HSE06@PBE gives the (10-10) surface of bromellite (beryllium monoxide) (thickness t = 11.7 Å) a calculated E_gap of 7.33 eV. When bulk BeO (P63mc) is measured, the band gap is 10.5 eV.

PBE0@PBE gives tetragonal bismuth oxyselenide [I4/mmm] a calculated E_gap of 1.84 eV.

PBEsol predicts that SnCSi4 [P2/c] has a calculated E_gap of 0.00 eV.

HSE06 gives 1T-hafnium(IV) selenide a calculated E_gap of 0.93 eV. Experiment gives it a band gap of 1.13 eV (CdI2 type, indirect, optical absorption).

HSE06@PBE predicts that MgSn3O4 [I4mm] has a calculated E_gap of 1.94 eV.

PBE0@PBE gives orthorhombic LiSrSb [Pnma] a calculated E_gap of 1.74 eV.

r2SCAN gives the tetragonal GeSiO4(001) surface [P-42_1m] (thickness t = 16.7 Å) a calculated E_gap of 1.50 eV.

HSE06@PBE gives SiSe2 [Ibam] a calculated E_gap of 2.36 eV. Experiment gives SiSe2 (phase not stated) a band gap of 2.4 eV.

PBEsol predicts that tetragonal GeSi2N4 [I-42d] has a calculated E_gap of 3.26 eV.

r2SCAN predicts that the monoclinic TiMo6(110) surface [C2/m] (thickness t = 8.6 Å) has a calculated E_gap of 0.00 eV.

PBEsol+D3(BJ) gives the B1 lithium hydride(001) surface (thickness t = 22.1 Å) a calculated E_gap of 2.12 eV.

HSE06@PBE predicts that the t-hafnium(IV) oxide(100) surface (thickness t = 5.4 Å) has a calculated E_gap of 4.30 eV. In experiments on bulk HfO2 (monoclinic, P21/c), the band gap is 6.0 eV (approximate).

r2SCAN predicts that monoclinic elemental silicon [C2/m] has a calculated E_gap of 0.43 eV. In the lab, Si (crystalline, Fd-3m) shows a band gap of 1.1 eV.

LDA gives a thin film exposing the (010) face of zirconium(IV) oxide (thickness of about 10 Å, with substitution of the outermost O by S) a calculated E_gap of 2.09 eV.

PBE predicts that the tetragonal Hf2Ga(101) surface [I4/mcm] (thickness t = 8.3 Å) has a calculated E_gap of 0.00 eV. Measurements on bulk Hf2Ga (C16 (Al2Cu type), I4/mcm) find a band gap of 0 eV (a metal, no gap).

r2SCAN gives the monoclinic HfCoNiSi2(010) surface [C2/m] (thickness t = 3.7 Å) a calculated E_gap of 0.00 eV.

HSE06@PBE gives monoclinic caesium tetrachloromercurate [P2_1] a calculated E_gap of 4.32 eV.

HSE06 predicts that the monoclinic InGaS3(100) surface [C2/m] (thickness t = 8.0 Å) has a calculated E_gap of 2.62 eV. Experiment gives bulk InGaS3 (P61) a band gap of 2.73 eV (imaging spectroscopic ellipsometry).

PBEsol predicts that a two-dimensional crystal of In3GaS4 has a calculated E_gap of 1.86 eV.

HSE06@PBE gives hexagonal MoSeTe [P6_3mc] a calculated E_gap of 1.05 eV.

BLYP gives a thin film exposing the (10-10) face of NaHg2 (slab thickness of about 14 Å) a calculated E_gap of 0.00 eV.

rev-vdW-DF2 predicts that the (100) surface of In [I4/mmm] (10.1 Å film) has a calculated E_gap of 0.00 eV. Experimentally, bulk In (I4/mmm) has a band gap of 0 eV (a metal, no gap).

PBE gives orthorhombic ScCoSi [Fmmm] a calculated E_gap of 0.00 eV.

LDA predicts that the rhombohedral B2AsSb(11-20) surface [R3m] (thickness t = 3.5 Å) has a calculated E_gap of 1.12 eV.